Q: What does r²SCAN give for the (110) surface of MnMoTa4 [P4/mmm] (spin polarisation off)?
A: The surface energy γ is 2.84 J m-2.

Q: What does rev-vdW-DF2 give for AlHoGe [Cmcm]?
A: The atomic volume is 19.9 Å^3/atom.

Q: What does r²SCAN give for Y2TiN3 [P-3m1]?
A: The formation energy from the elements is -1.83 eV/atom.

Task: estimate the r²SCAN result for the (121) surface of Y2Tl3 [P4/m].
Answer: surface energy γ 0.75 J m-2

Task: estimate the r2SCAN with the coupling to phonons result for CuNb2Si2 [Immm].
Answer: electronic heat capacity coefficient calculated with r2SCAN, after any correction for spin-orbit interaction 6.67 mJ/(mol K²)

Task: estimate the r2SCAN+rVV10 result for Zn2PN3 [Cmc2_1].
Answer: net magnetization 0.00 μ_B/atom

Task: estimate the Boltzmann equation in the hybrid HSE06, with N's mass set to 31 result for zinc-blende GaN [F-43m] (temperature: 300, mass of: N, mass: 31.0).
Answer: HSE06 Boltzmann-transport mean phonon thermal conductivity at room temperature with mass substitution on one element 134.38 W/m-K, lattice thermal conductivity along the most conductive direction at room temperature from the Boltzmann transport equation (HSE06, atomic mass of one element changed) 134.38 W/m-K, HSE06 Boltzmann-transport lattice thermal conductivity κ_l along the poorest-conducting direction at room temperature after mass substitution on one element 134.38 W/m-K, κ_ph along the most conductive direction divided by κ_ph along the least conductive at room temperature (Peierls–Boltzmann equation, HSE06, one element's mass artificially changed) 1.00, mean lattice thermal conductivity κ_l at room temperature from HSE06 Boltzmann transport, with all elements monoisotopic and one assigned a different mass 142.60 W/m-K and average phonon linewidth-to-frequency ratio at room temperature from the HSE06 Boltzmann transport equation with the mass of one element altered 0.30 %

Task: estimate the r2SCAN+rVV10 result for In2HgS4 [Fd-3m].
Answer: atomic volume 23.1 Å^3/atom
Measurements on it find a volume of 22.57 Å³/atom (diffraction).

Task: estimate the r²SCAN result for hexagonal close-packed Pd.
Answer: atomic volume 15.0 Å^3/atom
Measurements on Pd (Fm-3m) find a volume of 14.75 Å³/atom (diffraction).

Q: What does r²SCAN give for the (001) surface of KLiS [P4/nmm]?
A: The surface energy γ is 0.19 J m-2.

Task: estimate the r2SCAN+rVV10 result for GaAcN [R-3m].
Answer: net magnetization 0.00 μ_B/atom

Q: What does r2SCAN+U+rVV10, Reuss's bound at 300 K give for CuMn3Br8 [C2/m]?
A: The K_R (300 K, r2SCAN+U) is 15.6 GPa.

Task: estimate the r2SCAN+U result for FeCuAg2O4 [C2/m].
Answer: bulk modulus K 116 GPa

Q: What does r2SCAN+rVV10 give for Ga2La2Se [R-3m]?
A: The ρ is 6.44 g/cm3, the energy relative to competing phases is -43 meV per atom, the cohesive energy is 4.88 eV/atom and the N(E_F) is 0.35 per eV per atom.

Task: estimate the r²SCAN result for CaInO(BO3) [Pnma].
Answer: total (electronic + ionic) dielectric constant 9.5

Q: What does r²SCAN give for Al2La3 [P4_2/mnm]?
A: The ρ is 5.19 g/cm3, the energy relative to competing phases is 58 meV per atom, the cohesive energy is 4.12 eV/atom and the N(E_F) is 0.91 per eV per atom.

Q: What does r2SCAN+D4 give for CdBiO2Cl [P2_1/m]?
A: The ρ is 6.91 g/cm3 and the energy relative to competing phases is -17 meV per atom.

Q: What does the Bethe-Salpeter equation for an X-ray absorption spectrum (on r2SCAN's bands) give for AlHoO3 [Pnma] (remark: at one of O's 2 sites)?
A: The X-ray absorption cross section at the first maximum of the oxygen K edge from the Bethe–Salpeter equation is 1.60 Mb.

Task: estimate the r2SCAN+rVV10 result for the (10-11) surface of Bi3Sn10In3 [P-62m] (remark: perhaps lowered by a distortion).
Answer: surface energy γ 0.37 J m-2

Q: What does r²SCAN give for the (20-21) surface of langasite-type TaGa3Ba3Si2O14?
A: The surface energy γ is 1.10 J m-2.

Q: What does r2SCAN+rVV10 give for In2Sb2C4N2H16Se7 [C2/c]?
A: The net magnetization is 0.00 μ_B/atom.

Q: What does anisotropic Eliashberg theory in r2SCAN give for Ti6C2N [P4_2/mnm]?
A: The T_c (anisotropic Eliashberg, r2SCAN, any SOC correction included) is 0.4 K.

Task: estimate the r2SCAN+rVV10 result for the (33-1) surface of Mg3TeSe2 [Cc].
Answer: surface energy γ 0.57 J m-2

Task: estimate the r²SCAN result for MnFe2Co3 [P-3m1].
Answer: maximum local magnetic moment 3.26 μ_B, saturation magnetic polarisation J_s 2.36 T, abs(P(E_F)) 78 % and energetic preference for ferromagnetism over the lowest-lying alternative ordering 210 meV per magnetic atom